DFT-r2SCAN gives a (110) film of TiPt2Al (about 8 Å thick, with In for the outermost Al) a calculated band-gap energy of 0.00 eV.

PET-OMAD-S (machine-learned potential) gives tetragonal Nb2VAu2 in I4/mmm, No. 139 an elastic stiffness c44 of 34.43 GPa, a polycrystalline Poisson's ratio ν (Hill average) of 0.381, an aggregate compressional wave velocity VP of 4.420 km s⁻¹, a transverse elastic wave velocity in the polycrystal of 1.938 km s⁻¹ and a Debye temperature from elastic constants of 256.5 K.

DFT-PBEsol predicts that Pb substituting for Sb in Ti4AuSbN2 in P-6m2 (1 in 4) has a ΔE_sub of 0.50 eV.

DFT-HSE06 predicts that monoclinic Be2HgZnS4 in Cm, No. 8 has a unit cell dimension a of 12.52 Å, a cell parameter along the b axis of 3.693 Å and a lattice constant c of 6.435 Å.

CAM-B3LYP predicts that monoclinic AgAlSeSO8 in Cm, No. 8 has a calculated band-gap energy of 7.69 eV.

DFT-HSE06 predicts that the O_{i} (q = 0) defect in trigonal SrRh2O6 in P-31m, No. 162 (27-atom cell, from the pure elements) (remark: doubtful: it includes the strain energy of another functional's geometry) has an E_f of 0.44 eV.

Experiment gives Ag2ZnSiS4 (monoclinic, Pc) a density of 4.366 g/cm³ (calculated from X-ray cell). DFT-HSE06 predicts that monoclinic Ag2ZnSiS4 in C2, No. 5 has a density of 4.308 g cm⁻³, a mean nearest-neighbour distance of 2.273 Å and a mean Ag–neighbor distance (4 nearest neighbors) of 2.577 Å.

As measured, undoped LiO (P63/mmc) has an optical gap of 3.0 eV (powder, 295 K, UV/Vis diffuse reflectance). DFT-HSE06 predicts that Ti substituting for Li (site 2 of 2) in hexagonal LiO in P63/mmc (1 in 16) has a calculated largest spacing between adjacent energy levels near the Fermi level of 1.726 eV, a calculated highest occupied to lowest unoccupied eigenvalue gap of 1.132 eV, a cell spin magnetic moment of 3 Bohr magnetons and a highest spin magnetic moment among all atomic sites of 0.443 Bohr magnetons.

DFT-r2SCAN gives the Ni_{Ru} defect in cubic VMnRuZn in F-43m, No. 216 (1 in 8) (remark: doubtful) a ΔE_sub of 0.35 eV.

SCAN+rVV10 gives tetragonal Rh2AgSi in P4/mmm, No. 123 a near-Fermi-level density of states (DOS, window half-width ≈ 0.2 eV) of 0.442 states/eV per atom and a Fermi-surface average of vF of 5.495 10⁵ m/s.

DFT-PBEsol predicts that the Vac_{C} (q = 0) defect (site 1 of 3) in rhombohedral Hf8C5N3 in R-3m, No. 166 (32-atom cell) has a near-Fermi-level density of states (DOS, window half-width ≈ 0.4 eV) of 0.230 states/eV per atom.

vdW-DF3-opt1 predicts that the (11-20) rhombohedral CdZn3Se2Te2 surface in R3m, No. 160 (4.2 Å film) has an electron affinity χ of 3.62 eV.

DFT-r2SCAN gives monoclinic MoRuGe4 in P21/m, No. 11 a unit cell dimension a of 6.308 Å, a cell parameter along the b axis of 3.529 Å, a lattice constant c of 8.371 Å, a density of 8.693 g cm⁻³, a mean nearest-neighbour distance of 2.573 Å and a lattice angle β of the conventional cell of 91.50 deg.

HSE03 gives the (001) tetragonal Ta2Mn surface in I4/mmm, No. 139 (4.8 Å film) a net magnetic moment μ of 0.24 Bohr magnetons per atom.

DFT-HSE06 gives a neutral Ti interstitial in Ti2N in P-3m1 (27-atom cell, N-rich) (remark: doubtful: it includes the strain energy of another functional's geometry) an E_f of 7.13 eV.

rSCAN gives orthorhombic CsPbIBr2 in Cmc21, No. 36 a hole effective mass (harmonic mean over directions) of 0.820 m_e.

DFT-PBEsol predicts that the Zn_{Cu} defect (site 2 of 3) in tetragonal Pd4AuCu3 in P4/mmm, No. 123 (1 in 12) has a ΔE_sub of -1.14 eV.

SCAN+rVV10 gives the (100) surface of CsPbCl2Br in P4/mbm (7.7 Å film) an E_vac − E_VBM of 6.26 eV.

DFT-PBEsol predicts that C substituting for S in Cu2ZnSnS4 in I-4 (1 in 16) (remark: doubtful) has a cell spin magnetic moment of 0.146 Bohr magnetons and a highest spin magnetic moment among all atomic sites of 0.036 Bohr magnetons.

BEEF-vdW gives the (100) surface of Cd2Zn3S2Se3 in Imm2 (4.0 Å film) (remark: doubtful: it includes the strain energy of another functional's geometry) a surface energy per unit area of 0.30 J/m².

MEAM (force field) predicts that the (110) B20 PdAl surface (3.4 Å film) has a surface energy per unit area of 1.22 J/m².

PBEsol+D3 gives Ag substituting for Pb in α-PbO in P4/nmm (6.25% Ag) a calculated highest occupied to lowest unoccupied eigenvalue gap of 0.220 eV.

PBEsol+DMFT gives the (010) surface of Ti3Nb in Amm2 (7.9 Å film) a maximum dynamically screened moment of a d shell in the paramagnetic state of 0.333 Bohr magnetons, a largest instantaneous d-electron local moment of 1.861 Bohr magnetons and a quasi-particle mass in units of the bare band mass of 1.253.

r2SCAN+D3(BJ) predicts that a neutral S vacancy (site 2 of 4) in TaW2S4Se2 in Cm (27-atom cell) has a near-Fermi-level density of states (DOS, window half-width ≈ 0.4 eV) of 0.310 states/eV per atom.

DFT-r2SCAN predicts that rhombohedral InAlAsSb in R3m, No. 160 has a unit cell dimension a of 4.335 Å and a lattice constant c of 42.66 Å.

DFT-r2SCAN gives the N_{C} (q = 0) defect in rhombohedral Ti3CrCN3 in R3m, No. 160 (32-atom cell, from the pure elements) (remark: doubtful: it includes the strain energy of another functional's geometry) an E_f of -1.88 eV.

DFT-PBEsol gives orthorhombic Ir3PtAl4 in Pmmm, No. 47 a near-Fermi-level density of states (DOS, window half-width ≈ 0.4 eV) of 0.239 states/eV per atom.

mBEEF gives NbMo3S8 in Cm a near-Fermi-level density of states (DOS, window half-width ≈ 0.4 eV) of 0.280 states/eV per atom.

DFT-HSE06 gives the Vac_{Zn} (q = 0) defect (site 1 of 7) in orthorhombic Au3Zn13 in Amm2, No. 38 (32-atom cell) a near-Fermi-level density of states (DOS, window half-width ≈ 0.4 eV) of 0.240 states/eV per atom.

DFT (LDA) predicts that the S_{Cl} defect in cubic K4AuCl3 in Pm-3m, No. 221 (1 in 12) has a cell spin magnetic moment of 1 Bohr magnetons and a highest spin magnetic moment among all atomic sites of 0.781 Bohr magnetons.

DFT-PBEsol gives the (100) orthorhombic Mg3Y2Co2 surface in Cmmm, No. 65 (7.4 Å film) a surface energy per unit area of 1.25 J/m².

PET-MAD-S 1.6 (machine-learned potential) predicts that the (110) monoclinic La8PtAu2 surface in C2/m, No. 12 (5.0 Å film) has a surface energy per unit area of 0.68 J/m².